Computed values

SevenNet-0 (machine-learned potential) run on ZrSiC₂ [P3m1, #156] (remark: doubtful: the cell is unstable against strain in DFT) finished: elastic constant C44 = 36.30 GPa, Poisson's ratio (Hill average) = 0.362, longitudinal speed of sound in a polycrystal = 7.906 km/s, transverse speed of sound in a polycrystal = 3.678 km/s, elastic Debye temperature = 519.9 K
PET-OMat-S (machine-learned potential) run on Au2Ni3Sn2 [C2/m], +0.75% uniaxial strain along [001] finished: energy relative to the unstrained cell = 0.272 meV/atom, uniaxial stress, positive in tension = 0.663 GPa
PBEsol run on zinc-blende InSb [F-43m], +2.4% uniaxial strain along [111] finished: volume = 35 Å³ per atom; vs experiment: unstrained InSb (F-43m): volume 33.98 Å³/atom (diffraction)
LDA run on rock-salt ZrN [Fm-3m] finished: bulk modulus = 288 GPa; vs experiment: bulk modulus 216 GPa (single crystal, from measured single-crystal elastic constants)
PBEsol run on ordered W₀.₆Mo₀.₄Si₂ [C2/m, #12], +0.5% [001] uniaxial strain finished: lattice constant a = 8.444 Å, lattice constant b = 3.195 Å, lattice constant c = 15.08 Å, density = 8.471 g/cm³, mean distance to the nearest neighbour = 2.590 Å, shortest distance from Si to its first shell of neighbours = 2.579 Å
r2SCAN run on OsReV₂O₈ [P2₁/m, #11] finished: magnetic moment = 0.2 μB per atom
PBE0@PBE run on GeSi7C8 [P3m1], -1% uniaxial strain along [0001] finished: computed smallest direct gap = 5.054 eV
LDA run on ordered KTa₀.₅Nb₀.₅O₃ [R3̄m, #166] (remark: doubtful) finished: hole mass (harmonic mean over directions) = 1.417 m_e
PBEsol run on GaNaK₂As₂ [Ibam, #72] (remark: doubtful) finished: static dielectric constant = 14
PBE+U run on Cr₂TiLi₆F₁₈ [P3̄m1, #164] finished: lattice constant a = 8.711 Å, lattice constant c = 4.492 Å
r2SCAN run on γ′-Co₃Nb finished: bulk modulus = 257 GPa
PBE run on ordered Ga₀.₂₅Al₀.₇₅N [P4̄3m, #215], (001) biaxial strain, ε = +1.6% finished: mean electronic relative permittivity = 4.900, long-wavelength refractive index (mean over directions) = 2.214, birefringence (extraordinary less ordinary index) = 0.000
PBEsol run on NbP [I4₁md, #109], -1.6% [110] uniaxial strain finished: energy relative to the unstrained cell = 5.015 meV/atom, uniaxial stress, positive in tension = -6.386 GPa
PBE run on MoNb₂ZrN₄ [Cm, #8] finished: lattice constant a = 12.73 Å, lattice constant b = 2.966 Å, lattice constant c = 5.109 Å, density = 8.054 g/cm³, mean distance to the nearest neighbour = 2.219 Å, β of the conventional cell = 113.5 °
MACE-MPA-0+D3(BJ) (machine-learned potential) run on ordered Ga₀.₈Al₀.₂As [I4̄m2, #119] finished: shear modulus (Hill average) = 36.42 GPa, Young's modulus (Hill average) = 94.35 GPa, Poisson's ratio (Hill average) = 0.295, Vickers hardness (empirical estimate) = 5.500 GPa, longitudinal speed of sound in a polycrystal = 5.032 km/s, transverse speed of sound in a polycrystal = 2.713 km/s
PBE run on AlTa₃C₂ MAX phase, -2.25% biaxial strain in (0001), no Poisson relaxation finished: density of states within about 0.4 eV of the Fermi level = 0.155 states/eV per atom, energy relative to the unstrained cell = 25.75 meV/atom, mean in-plane stress, positive in tension = -14.40 GPa